{"compound": "MoW₂S₃Se₃", "space_group": "No. 8", "system": "(001) in-plane biaxial strain of -0.75%", "method": "PBE+D3(BJ)", "E_strained − E_unstrained [meV atom⁻¹]": 1.837, "avg. in-plane stress (+ = tension) [GPa]": -1.965}
{"compound": "ordered AgCl₀.₅Br₀.₅", "space_group": "No. 166", "system": "(0001) in-plane biaxial strain of -1.5%", "method": "PET-OMat-S (machine-learned potential)", "volume [A^3/atom]": 23.2}
{"compound": "ZrNbSi₂O₈", "space_group": "No. 119", "system": "(110) in-plane biaxial strain of +1.5%", "method": "PET-OMAD-S (machine-learned potential)", "volume [A^3/atom]": 10.8}
{"compound": "Sn4S7Se", "space_group": "Cm", "method": "PBE+D3(BJ)", "remark": "doubtful", "electron effective mass m* [mₑ]": 0.37}
{"compound": "InBi", "space_group": "No. 123", "experiment": "InBi (B10 tetragonal, P4/nmm): Debye temperature = 140 K (calorimetric, low-temperature limit)", "method": "PET-OMAD-S (machine-learned potential)", "G_H [GPa]": 8.30, "VRH-averaged elastic modulus E [GPa]": 23.50, "VRH Poisson's ratio": 0.416, "aggregate compressional wave velocity V_P [km s⁻¹]": 2.468, "polycrystalline transverse sound velocity [km s⁻¹]": 0.936, "θ_D from elastic constants [K]": 103.7}
{"compound": "B2 W₀.₅Mo₀.₅", "space_group": "No. 221", "system": "(001) in-plane biaxial strain of +0.75%", "method": "PBE+rVV10L", "calculated E_g [eV]": 0.00}
{"compound": "WGe₂", "space_group": "No. 139", "method": "PET-MAD-S 1.6 (machine-learned potential)", "volume [A^3/atom]": 15.0}
{"compound": "VTaTi₂Si₄", "space_group": "No. 47", "system": "under uniaxial strain of +1.2% in the [100] direction", "method": "PBEsol", "volume [A^3/atom]": 14.1}
{"compound": "BAs", "space_group": "Fmm2", "experiment": "BAs (zinc blende, F-43m): highest zone-centre phonon = 698 cm⁻¹ (single crystal, 294 K, Raman spectroscopy)", "method": "rVV10", "remark": "without LO-TO splitting", "highest phonon wavenumber at q = 0 (without LO–TO splitting) [cm-1]": 805}
{"compound": "rutile SnO₂", "space_group": "No. 136", "system": "sheared by +1.2% between the [100] and [001] axes", "experiment": "unstrained SnO2 (rutile, P42/mnm): band gap = 3.5 eV", "method": "WC", "calculated min. direct gap [eV]": 0.870}
{"compound": "AlGaNP", "space_group": "No. 156", "system": "sheared by +1.5% between the [11-20] and [1-100] axes", "method": "r2SCAN+D4", "calculated E_g [eV]": 0.00}
{"compound": "InScZnO4", "space_group": "R3m", "system": "+1% uniaxial strain along [11-20]", "method": "SevenNet-l3i5 (machine-learned potential)", "E_strained − E_unstrained [meV atom⁻¹]": 0.532, "uniaxial stress (tension positive) [GPa]": 1.302}
{"compound": "ordered Ga₀.₈Al₀.₂As", "space_group": "No. 8", "system": "under uniaxial strain of +2% in the [010] direction", "method": "PBE", "longest center-to-vertex distance in the Al coordination polyhedron [Å]": 2.501, "mean transverse strain ε_trans [%]": -0.465}
{"compound": "Cd4Mg3ZnTe8", "space_group": "I-4m2", "system": "at 1 GPa", "method": "HSE06@PBE", "calculated min. direct gap [eV]": 2.110}
{"compound": "SnMgSe₂", "space_group": "No. 31", "method": "PBEsol", "remark": "doubtful: the cell's symmetry or starting geometry may have kept it from a lower structure", "density [g/cm^3]": 4.374, "mean distance to the closest neighbouring atom [Å]": 2.681, "length of lattice vector a [Å]": 4.507, "b-axis length [Å]": 8.655, "lattice parameter c [Å]": 5.858, "mean distance between the tin site and the 4 closest atoms [Å]": 2.909}
{"compound": "ordered GaTe₀.₅Se₀.₅", "space_group": "No. 164", "system": "under uniaxial strain of -1.5% in the [1-100] direction", "method": "PBE+D3(BJ)", "remark": "without LO-TO splitting", "highest phonon wavenumber at q = 0 (without LO–TO splitting) [cm-1]": 296}
{"compound": "Li₃PS₄", "space_group": "No. 121", "system": "under uniaxial strain of +1% in the [110] direction", "method": "PET-OMat-S (machine-learned potential)", "remark": "without LO-TO splitting", "highest phonon wavenumber at q = 0 (without LO–TO splitting) [cm-1]": 515}
{"compound": "AlLaLi₂", "space_group": "No. 225", "method": "PBE", "volume [A^3/atom]": 21.3}
{"compound": "Cu₄As₂S", "space_group": "No. 123", "method": "PET-OMat-S (machine-learned potential)", "volume [A^3/atom]": 17.1}
{"compound": "2H-WSe₂", "system": "under uniaxial strain of -1% in the [1-100] direction", "experiment": "unstrained WSe2 (P63/mmc): volume = 20.15 Å³/atom (diffraction)", "method": "PBE+D3(BJ)", "volume [A^3/atom]": 19.7}
{"compound": "SnZnAu₂O₄", "space_group": "No. 164", "method": "PBEsol", "remark": "doubtful", "lattice parameter c [Å]": 12.51, "mean distance between the gold site and the 2 closest atoms [Å]": 2.095}
{"compound": "ZnHf", "space_group": "No. 221", "method": "optB88-vdW", "K_0 [GPa]": 115}
{"compound": "ordered Hf₀.₂₅Ti₀.₂₅Zr₀.₅S₂", "space_group": "No. 21", "method": "PBE", "density [g/cm^3]": 3.944, "mean distance to the closest neighbouring atom [Å]": 2.477, "length of lattice vector a [Å]": 7.091, "b-axis length [Å]": 11.14, "lattice parameter c [Å]": 7.093, "mean distance between the sulfur site and the 3 closest atoms [Å]": 2.518}
{"compound": "Ge2Ga2O5", "space_group": "P-3m1", "method": "r2SCAN", "remark": "doubtful: it includes the strain energy of another functional's geometry", "E_f [eV per atom]": -1.19}
{"compound": "ordered Ga₀.₅Al₁.₅S₃", "space_group": "No. 8", "method": "HSE06@PBE", "calculated min. direct gap [eV]": 2.769}
{"compound": "CrCoS₂Cl₂", "system": "two-dimensional crystal", "method": "PBEsol", "total magnetic moment per atom [μB/atom]": 0.50}
{"compound": "AsSbSeTe₂", "system": "two-dimensional crystal", "method": "PBE", "remark": "doubtful", "electron affinity χ [eV]": 4.86}
{"compound": "TiHf₂S₅Se", "system": "two-dimensional crystal", "method": "PBEsol", "calculated min. direct gap [eV]": 0.387}
{"compound": "WSSe", "space_group": "No. 160", "method": "PET-OMAD-S+D3(BJ) (machine-learned potential)", "volume [A^3/atom]": 17.6}
{"compound": "CuPt-ordered In₀.₅Ga₀.₅As", "space_group": "No. 160", "system": "(0001) in-plane biaxial strain of -0.5%", "method": "PBE", "volume [A^3/atom]": 26.5}
{"compound": "ordered Sc₀.₆₂₅Al₀.₁₂₅In₀.₂₅N", "space_group": "No. 3", "system": "-2.25% (001) biaxial strain, out-of-plane dimension fixed", "method": "PBE", "calculated min. direct gap [eV]": 1.258}
{"compound": "ScInCu₂O₄", "space_group": "No. 149", "method": "PBE", "density [g/cm^3]": 5.361, "mean distance to the closest neighbouring atom [Å]": 1.925, "length of lattice vector a [Å]": 5.709, "lattice parameter c [Å]": 11.55}